How well do first-principles methods describe K2VO(P2O7) (P4bm)?

Volume. Calculations give 14.3 Å³/atom with r²SCAN+U and 14.28 Å³/atom with DFT (r2SCAN). Measurements give 14.28 Å³/atom (diffraction).